Within DFT (PBE), the (11-20) facet of zinc tin nitride (ZnSnN2) [R3m] (5.1 Å thin film) is found to have a surface energy per unit area of 1.21 J m⁻².
A (101) surface slab of Th-Al compound Th2Al (≈9 Å thick, Al → Au substitution at the outermost Al sites) was studied in DFT (r2SCAN), where its work function Φ equals 3.19 eV.
A platinum atom occupying a copper lattice site in Cu-Al compound CuAl2 [I4/mmm] (substitution level 1/9) was studied in rev-vdW-DF2, where its average DOS within approximately ±0.4 eV of the Fermi level equals 0.339 states/eV per atom.
Within DFT (PBEsol), a neutral Al-on-In antisite in In2GaAlO6 [P-6m2] (40-atom cell, from the pure elements) is found to have an E_f of -2.94 eV.
Within DFT (PBE), the (100) facet of HfTiGe2Si2 [C2] (8.7 Å thin film) (remark: doubtful: it includes the strain energy of another functional's geometry) is found to have a surface energy per unit area of 1.50 J m⁻².
The (0001) facet of hexagonal La2O3 (6.0 Å thin film) was studied in DFT (PBE), where its ionization energy equals 5.53 eV.
FePdNi [Imm2] was studied in EAM (force field) (remark: without LO-TO splitting), where its ω_max(Γ) equals 238 cm⁻¹.
Within DFT-LDA, the (11-20) facet of CuPt-ordered InGaAs2 (6.3 Å thin film) is found to have an electron affinity χ of 4.72 eV.
Within PBE+D3(BJ), a neutral tellurium self-interstitial in Mo3S4SeTe [Cm] (27-atom supercell, referenced to the pure elements) is found to have an E_f of 5.00 eV.
Within DFT (PBEsol), TiAu2 [I4/mmm] is found to have a magnetization M of 0.10 Bohr magnetons per atom.
Within DFT (r2SCAN), zinc-blende AlAs is found to have a ⟨ε_∞⟩ of 8.219, a directionally averaged long-wavelength refractive index of 2.867 and an extraordinary minus ordinary refractive index of 0.000. Experimentally, AlAs (F-43m) has an electronic permittivity of 8.16 (zincblende) and a refractive index of 3.178 (zincblende, at 573 nm).
hexagonal WN [P-6m2] was studied in DFT (PBE), where its average DOS within approximately ±0.2 eV of the Fermi level equals 0.522 states/eV per atom and its mean Fermi velocity ⟨v_F⟩ equals 6.948 10⁵ m/s.
magnesium zinc cadmium oxide (Mg2ZnCd3O6) [Cm] was studied in DFT (r2SCAN), where its electron effective mass m* equals 0.21 m₀.
Within DFT (PBE), the (110) facet of barium silicide (BaSi2) [I4_1/amd] (6.6 Å thin film) is found to have an average DOS within approximately ±0.2 eV of the Fermi level of 0.441 states/eV per atom.
A neutral Zn-on-Cu antisite (site 3 of 3) in CuZnO2 [P3m1] (48-atom cell, from the pure elements) was studied in r²SCAN+D3(BJ), where its E_f equals -2.08 eV.
titanium molybdenum germanide (TiMoGe2) [P-6m2] was studied in DFT (PBE), where its volume equals 16.1 Å^3/atom.
Within DFT-LDA, a lead atom occupying a copper lattice site in copper silver gallium selenide (CuAgGa2Se4) [I-4] (substitution level 1/4) (remark: doubtful: it includes the strain energy of another functional's geometry) is found to have a substitutional energy of 1.17 eV.
Within HSE06@PBE, a two-dimensional structure of WSSe [P-3m1] (layer count 4) is found to have a calculated bandgap energy of 1.31 eV. In the lab, WSSe (P3m1) shows an optical gap of 1.84 eV (film, 1 layer, photoluminescence band centre).
Within DFT-LDA, Cs2SnBr3I3 [Fmm2] is found to have an electron effective mass m* of 0.31 m₀.
Within DFT (PBEsol), magnesium zinc oxide (MgZnO2) [Pmn2_1] (biaxial ε_∥ = +2% in (001) ({0001} in hexagonal indices)) is found to have a calculated widest band gap in the vicinity of the Fermi level of 1.840 eV and a calculated HOMO-LUMO gap of 1.840 eV. Experiment gives Mg0.5Zn0.5O (alloy) a band gap of 4.5 eV (film, metastable solid solution).
Within HSE06@PBE, the (100) facet of indium gallium nitride (InGaN2) [Pmn2_1] (10.2 Å thin film) is found to have a calculated bandgap energy of 1.66 eV. When In0.5Ga0.5N (alloy, wurtzite, P63mc) is measured, the band gap is 1.75 eV (film, 295 K, optical absorption).
Sr2PbAl3Ge3H3 [R3] was studied in MS2 (remark: doubtful: it includes the strain energy of another functional's geometry), where its formation energy from the elements equals -0.35 eV/atom.
Within DFT (PBE), the (100) facet of GeSc2SeTe3 [Imm2] (5.8 Å thin film) is found to have an average nearest-neighbor distance of 2.706 Å, an extent of the slab's atomic coordinates along the surface normal of 3.919 Å and a shortest interatomic distance d_min of 2.523 Å.
A two-dimensional structure of MoReSe3S was studied in DFT (PBEsol), where its average DOS within approximately ±0.4 eV of the Fermi level equals 0.385 states/eV per atom and its ΔE_mix vs. isostructural 2D MoReS4 and 2D MoReSe4 equals 6.584 meV atom⁻¹.